First-principles data

- NASICON-type RbTi2(PO4)3: HSEsol elastic tensor component C33 254 GPa, elastic tensor component C44 91.2 GPa, elastic tensor component C66 55.6 GPa
- wüstite (iron(II) oxide), structure optimized with r2SCAN+U: r2SCAN with its own U and V spin magnetic moment of Fe 3.42 Bohr magnetons; vs lab value: ordered moment 4.03 μB (for Fe, for the composition Fe₀.₉₉O, at 8 K, by neutron diffraction, on a powder)
- wurtzite-stannite Li2CdGeS4: AM05 unit-cell parameter a 7.739 angstrom, unit-cell edge length b 6.880 angstrom, unit cell dimension c 6.398 angstrom; vs lab value: a = 7.737, b = 6.85, c = 6.369 Å (single crystal, 295 K, single-crystal X-ray diffraction, on the paper's own axes)
- AlB2-type chromium diboride in P6/mmm: PBE+D3 speed of sound for longitudinal waves 10.1 km/s, transverse elastic wave velocity 6.14 km/s, TD 1028 K; vs lab value: Debye temperature 570 K (calorimetric, low temperature, acoustic modes only convention, low-temperature heat capacity)
- alpha-boron suboxide: vdW-DF2 unit-cell parameter a 5.424 angstrom, unit cell dimension c 12.352 angstrom; vs lab value: a = 5.367, c = 12.325 Å
- PrLuSe3 in Cmcm: revPBE+D3 atomic volume 25.4 A^3/atom; vs lab value: volume 25.67 Å³/atom (193 K, diffraction)
- rock salt yttrium nitride in Fm-3m, structure from r2SCAN relaxation: DD-r2SCANH with spin-orbit coupling computed VBM–CBM gap 1.15 eV; vs lab value: band gap 1.5 eV
- Na2Ti2As2O in I4/mmm: optB88-vdW net spin moment 0.00 Bohr magnetons per atom
- gamma titanium aluminide: PBE+D3 spin magnetic moment of Ti 0.00 Bohr magnetons
- D023 hafnium trialuminide: rev-vdW-DF2 unit-cell parameter a 3.986 angstrom, unit cell dimension c 17.138 angstrom; vs lab value: a = 3.988, c = 17.14 Å (powder X-ray diffraction)
- 1T-platinum disulfide: r2SCANh (remark: the highest polar mode's) TO(Γ) frequency 338 cm⁻¹
- orthorhombic tin selenide in Pnma: r2SCAN0 formation enthalpy -0.44 eV per atom; vs lab value: formation enthalpy -21.5 kcal/mol (298 K)
- MnAl2O4 spinel in Fd-3m: BEEF-vdW spin magnetic moment of Mn 3.94 Bohr magnetons; vs lab value: ordered moment 3.3 μB (spinel, for Mn, neutron diffraction)
- α-manganese(II,III) oxide: PBE+D3 (remark: D3 may have made this false; in its own antiferromagnetic order) net spin moment 0.00 Bohr magnetons per atom; vs lab value: saturation moment per atom 0.264 μB (body-centred tetragonal)
- Ta4AlC3 MAX phase: PBE bulk modulus B0 238 GPa; vs lab value: bulk modulus 261 GPa (powder, anvil cell compression)
- BiCdO2Cl in P21/m: RPBE (remark: it relaxed far from the starting structure) unit-cell parameter a 6.831 angstrom, unit-cell edge length b 4.315 angstrom, unit cell dimension c 7.763 angstrom, angle β between lattice vectors a and c 89.72 deg; vs lab value: a = 7.588, b = 4.14, c = 6.059 Å (293 K, powder X-ray diffraction, on the paper's own axes)